Computed values

- cubic Mn-Pt compound MnPt3 [Pm-3m], at the lattice parameters of MnFe3: GGA-PBEsol density of states N(E) averaged over approximately EF ± 0.2 eV 1.036 states/eV per atom, average Fermi velocity 4.337 10⁵ m/s, largest local magnetic moment (spin contribution) 0.001 μB, DOS spin polarization near EF 43.51 % [experiment: unstrained MnPt3 (Cu3Au type, Pm-3m): ordered moment = 3.6 μB (for Mn, 77 K, atomically ordered)]
- InSn [P4/mmm]: AM05 density of states N(E) averaged over approximately EF ± 0.2 eV 0.497 states/eV per atom, average Fermi velocity 11.83 10⁵ m/s
- full-Heusler ScCo2Sn, (001) biaxial strain, ε = -1.5%: DFT-LDA density of states N(E) averaged over approximately EF ± 0.2 eV 0.514 states/eV per atom, average Fermi velocity 3.322 10⁵ m/s, DOS spin polarization near EF 45.86 %, largest local magnetic moment (spin contribution) 0.572 μB [experiment: unstrained ScCo2Sn (Fm-3m): ordered moment = 0.55 μB (for Co, magnetization at 5 K)]
- cubic MnRu2As (manganese ruthenium arsenide) [Fm-3m]: DFT-LDA density of states N(E) averaged over approximately EF ± 0.2 eV 0.647 states/eV per atom, average Fermi velocity 3.149 10⁵ m/s, DOS spin polarization near EF 81.80 %, largest local magnetic moment (spin contribution) 3.128 μB
- Cu3Au-type NbIr3, +3% strain along the [110] axis, no transverse cell relaxation: HSE06 hybrid DFT density of states N(E) averaged over approximately EF ± 0.2 eV 0.248 states/eV per atom, average Fermi velocity 7.925 10⁵ m/s, energy relative to the unstrained structure 26.28 meV/atom, applied uniaxial stress (σ > 0 for tension) 18.27 GPa
- orthorhombic Hf-Ti-Nb compound HfTiNb8 [Cmmm], +4.5% (010) biaxial strain, out-of-plane dimension fixed: HSE06 hybrid DFT density of states N(E) averaged over approximately EF ± 0.2 eV 1.185 states/eV per atom
- tetragonal V-W-Al compound VWAl [I4mm]: r2SCAN meta-GGA density of states N(E) averaged over approximately EF ± 0.2 eV 0.505 states/eV per atom, average Fermi velocity 3.398 10⁵ m/s, intraband plasma frequency ωp (isotropic average) 3.495 eV, Drude plasma frequency for light polarized in the basal plane 3.301 eV, Drude ħω_p (c-axis component) 3.855 eV, ρ × λ (directional average) 16.82 10⁻¹⁶ Ω m²
- V6AlGa [Pm-3]: GGA-PBEsol density of states N(E) averaged over approximately EF ± 0.2 eV 1.836 states/eV per atom
- orthorhombic Ir-Cu-Ag-Al compound Ir2CuAgAl4 [C222]: HSE06 hybrid DFT density of states N(E) averaged over approximately EF ± 0.2 eV 0.053 states/eV per atom, polycrystalline shear modulus in the Voigt-Reuss-Hill approximation 104.7 GPa, VRH-averaged elastic modulus E 264.1 GPa, polycrystalline Poisson's ratio ν (Hill average) 0.261, vL (polycrystal) 5.717 km/s, aggregate shear-wave velocity VS 3.253 km/s
- trigonal Ge2Si3C3 [P3m1], sheared by +4.5% between the [11-20] and [1-100] axes: HSE06 hybrid DFT density of states N(E) averaged over approximately EF ± 0.2 eV 0.203 states/eV per atom, energy relative to the unstrained structure 9.918 meV/atom, shear component of the stress tensor 5.551 GPa
- delta′-niobium mononitride, uniaxial strain ∥ [0001]: -1.6%: GGA-PBEsol density of states N(E) averaged over approximately EF ± 0.2 eV 0.212 states/eV per atom, average Fermi velocity 5.013 10⁵ m/s, intraband plasma frequency ωp (isotropic average) 3.742 eV, Drude plasma frequency for light polarized in the basal plane 3.473 eV, Drude ħω_p (c-axis component) 4.229 eV, ρ × λ (directional average) 18.80 10⁻¹⁶ Ω m² [experiment: NbN (Fm-3m): plasma energy = 7.17 eV (film, 295 K, Drude-Lorentz fit to published optical spectra), plasma energy = 9.15 eV (film, Drude-Lorentz fit to a published dielectric function), plasma energy = 8.89 eV (film, Drude-Lorentz fit to a published dielectric function)]
- triclinic Sr2MoWO6 (strontium molybdenum tungsten oxide) [P-1]: r2SCAN meta-GGA density of states N(E) averaged over approximately EF ± 0.2 eV 0.400 states/eV per atom
- LaNi3Ag2 [Cmmm], on the lattice of LaNi3Cu2: LDA (VWN) density of states N(E) averaged over approximately EF ± 0.2 eV 0.543 states/eV per atom
- Sn3Si7 [I-4m2]: GGA-PBEsol (remark: doubtful: the average over energy may be far from the value at the Fermi level itself, and can even change the other way) density of states N(E) averaged over approximately EF ± 0.2 eV 0.148 states/eV per atom
- Co2FeSi [Fm-3m]: HSE06 hybrid DFT density of states N(E) averaged over approximately EF ± 0.2 eV 0.115 states/eV per atom, DOS spin polarization near EF 100 %, largest local magnetic moment (spin contribution) 3.312 μB [experiment: ordered moment = 2.6 μB (L2_1 full Heusler, for Fe, 300 K, XMCD at L2)]
- Ni2Ge [P63/mmc], -1% biaxial strain in the (0001) plane: HSE06 hybrid DFT density of states N(E) averaged over approximately EF ± 0.2 eV 0.402 states/eV per atom, energy relative to the unstrained structure 3.073 meV/atom, ⟨σ∥⟩ (tension positive) -4.467 GPa
- tetragonal Rh-Ag-In compound Rh2AgIn [P4/mmm]: SCAN+rVV10 density of states N(E) averaged over approximately EF ± 0.2 eV 0.889 states/eV per atom, average Fermi velocity 3.762 10⁵ m/s
- orthorhombic Ti-Rh-Co-Ni compound Ti2Rh2Co3Ni [Fmmm]: HSE06 hybrid DFT density of states N(E) averaged over approximately EF ± 0.2 eV 0.332 states/eV per atom
- BaFe2C2 [I4/mmm], -3% biaxial strain in the (001) plane: r2SCAN meta-GGA density of states N(E) averaged over approximately EF ± 0.2 eV 0.852 states/eV per atom, energy relative to the unstrained structure 27.05 meV/atom, ⟨σ∥⟩ (tension positive) -10.29 GPa
- orthorhombic Ta-Al compound Ta3Al5 [Pmmm]: HSE03 density of states N(E) averaged over approximately EF ± 0.2 eV 0.422 states/eV per atom
- tetragonal BaPdZn2Si (barium palladium zinc silicide) [I4mm], sheared by +4.5% between the [110] and [001] axes: HISS density of states N(E) averaged over approximately EF ± 0.2 eV 0.372 states/eV per atom, energy relative to the unstrained structure 3.890 meV/atom, shear component of the stress tensor 1.472 GPa
- tetragonal Y-Ru-In compound Y3Ru2In [P4/mmm], (110) biaxial strain, ε = -2%: WC density of states N(E) averaged over approximately EF ± 0.2 eV 0.541 states/eV per atom
- tetragonal BaVNiAs2 (barium vanadium nickel arsenide) [I-4m2]: r2SCAN meta-GGA density of states N(E) averaged over approximately EF ± 0.2 eV 0.421 states/eV per atom, DOS spin polarization near EF 42.28 %, largest local magnetic moment (spin contribution) 1.565 μB
- cubic PdGe (palladium monogermanide) [P2_13], at a pressure of 10 GPa: r2SCAN meta-GGA density of states N(E) averaged over approximately EF ± 0.2 eV 0.292 states/eV per atom
- fcc palladium, uniaxial strain ∥ [111]: -1.6%: HSE06 hybrid DFT density of states N(E) averaged over approximately EF ± 0.2 eV 1.467 states/eV per atom, average Fermi velocity 3.846 10⁵ m/s, energy relative to the unstrained structure 1.491 meV/atom, applied uniaxial stress (σ > 0 for tension) -2.116 GPa
- L10 NiPt [P4/mmm]: GGA-PBEsol density of states N(E) averaged over approximately EF ± 0.2 eV 1.583 states/eV per atom, average Fermi velocity 3.063 10⁵ m/s, DOS spin polarization near EF -37.31 %, largest local magnetic moment (spin contribution) 0.633 μB [experiment: Ni0.5Pt0.5 (alloy, Fm-3m): ordered moment = 0.28 μB (for Ni, magnetic diffuse neutron scattering)]
- rhombohedral Ba-Co-Al compound Ba2CoAl [R3m], at the lattice parameters of Ba2CoGa: PBEsol+SOC density of states N(E) averaged over approximately EF ± 0.2 eV 1.146 states/eV per atom
- hexagonal TaC2 (tantalum carbide) [P6/mmm], at the lattice parameters of TaB2: r2SCAN meta-GGA density of states N(E) averaged over approximately EF ± 0.2 eV 0.459 states/eV per atom, average Fermi velocity 8.259 10⁵ m/s
- tetragonal Ca-Au-Cu compound Ca4AuCu [I422], (001) biaxial strain, ε = -1%: GGA-PBEsol density of states N(E) averaged over approximately EF ± 0.2 eV 0.726 states/eV per atom, energy relative to the unstrained structure 1.296 meV/atom, ⟨σ∥⟩ (tension positive) -0.762 GPa
- hexagonal La-Ir compound LaIr [P6_3/mmc]: optB88-vdW density of states N(E) averaged over approximately EF ± 0.2 eV 0.462 states/eV per atom, average Fermi velocity 4.435 10⁵ m/s
- TaSi3C4 [R3m]: r2SCAN meta-GGA density of states N(E) averaged over approximately EF ± 0.2 eV 0.308 states/eV per atom
- L12 Pt3In, +1.6% (111) biaxial strain, out-of-plane dimension fixed: HSE06 hybrid DFT density of states N(E) averaged over approximately EF ± 0.2 eV 0.597 states/eV per atom, average Fermi velocity 4.839 10⁵ m/s, energy relative to the unstrained structure 12.06 meV/atom, ⟨σ∥⟩ (tension positive) 7.116 GPa